Simulation summary

HfGeSi4N8 (space group R3m, rhombohedral) | PBE0@PBE | computed band-gap energy 3.6 eV
In3Sb3SeTe8 (space group Cm, monoclinic), biaxially strained by -0.8% in the (001) plane | PBE+D3(BJ) | cell length a 21.64 angstrom | cell length b 4.227 angstrom | unit-cell parameter c 11.09 angstrom | D_calc 6.647 g cm⁻³ | avg. NN distance rNN 2.924 angstrom | distance from selenium to the closest atom in its first coordination shell 2.714 angstrom
W2SSeTe2 (space group P3m1) | rev-vdW-DF2 | atomic volume 22 Å³ per atom
ordered Sn0.375Si0.625 (space group P-43m, cubic) | DFT (LDA) | computed minimum direct energy gap 0.545 eV
Pb2Cd2SeTe3 (space group Pmmm) | DFT-PBEsol | atomic volume 29 Å³ per atom
WCr2Si6 (space group C222, orthorhombic), biaxially strained by +2% in the (001) plane | DFT-PBE | computed band-gap energy 0.2 eV
fluorite-type LuH2 (space group Fm-3m) | rev-vdW-DF2 | bulk elastic modulus 99 GPa
YSc2InN4 (space group I4/mmm, tetragonal) | MACE-MPA-0 (machine-learned potential) | lowest ω_opt(Γ) (< 0 if imaginary) 150.6 cm^-1
Bi2FeAlO6 (space group R3, rhombohedral) | MACE-MPA-0 (machine-learned potential) (remark: not the ground state) | bulk elastic modulus 105 GPa
V4GeSn3 (space group P2/m) | PET-OMat-S (machine-learned potential) | VRH shear modulus G 31.46 GPa | E_VRH 83.82 GPa | polycrystalline Poisson's ratio ν (Hill average) 0.332 | isotropic aggregate VP 4.350 km s⁻¹ | transverse elastic wave velocity in the polycrystal 2.182 km s⁻¹ | θD from elastic constants 269.0 K
BaSrLaRuO6 (space group R3), -4.5% biaxial strain in the (0001) plane | AM05 | magnetization M 0.3 μ_B/atom
carbon dioxide (CO2) (space group P6_222, hexagonal) | DFT-r2SCAN | structural energy difference relative to the P41212 form 260.8 meV/atom
silicon dioxide (SiO2) (space group P2_13, cubic) | DFT (LDA) (remark: doubtful) | cell length a 7.020 angstrom; vs lab value: a = 7.12 Å (high-cristobalite, high-temperature form)
SrAu2S4 (space group I4_1/a, tetragonal) | SevenNet-0 (machine-learned potential) (remark: without LO-TO splitting) | highest phonon wavenumber at q = 0 (without LO–TO splitting) 358 cm^-1
Cd4Zn2S5Te (space group P3m1, trigonal), at 0.5 GPa | r2SCAN+D3(BJ) | atomic volume 24 Å³ per atom
titanium diselenide (TiSe2), nanosheet, lattice fixed to that of GeSe2 | rev-vdW-DF2 | density of states within about 0.2 eV of the Fermi energy 0.230 states/eV per atom
IrCoSi2 (space group P21) | DFT-PBE | cell length a 4.600 angstrom | cell length b 4.633 angstrom | unit-cell parameter c 4.625 angstrom | D_calc 10.36 g cm⁻³ | avg. NN distance rNN 2.374 angstrom | lattice angle β of the conventional cell 90.09 degrees
B6As5N (space group P31m) | GFN1-xTB (tight binding) | bulk elastic modulus 181 GPa
cubic perovskite SrNbO3 (space group Pm-3m) | DFT (LDA) (remark: doubtful) | density of states within about 0.2 eV of the Fermi energy 0.236 states/eV per atom
TaSi2C3 (space group I-4m2, tetragonal) | SCAN | density of states within about 0.2 eV of the Fermi energy 0.359 states/eV per atom
TaNi2 (space group I4/mmm), at 5 GPa | DFT-PBE | atomic volume 13 Å³ per atom; vs lab value: TaNi2 (I4/mmm) at ambient pressure: volume 13.11 Å³/atom (diffraction)
La2ZnTi3O10 (space group I-4m2, tetragonal), biaxially strained by +0.5% in the (001) plane | DFT-PBE | cell length a 3.860 angstrom | unit-cell parameter c 27.20 angstrom | D_calc 5.299 g cm⁻³ | avg. NN distance rNN 1.992 angstrom | distance from lanthanum to the closest atom in its first coordination shell 2.507 angstrom | longest center-to-vertex distance in the La coordination polyhedron 2.925 angstrom
ordered Sn0.5Ge0.5O (space group P4/nmm, tetragonal), biaxially strained by +3% in the (001) plane | HSE06@PBE | computed minimum direct energy gap 2.551 eV
Mg3GeO4 (space group Cmmm) | HSE06@PBE | computed minimum direct energy gap 3.361 eV